- Tl2Cu2SnS4 in No. 72, single point on the r2SCAN geometry: G0W0@PBE calculated band gap 1.12 eV; vs experiment: band gap 1.4 eV (powder)
- Rb4MnPu3S8 in R-3m: HSE calculated band gap 0.61 eV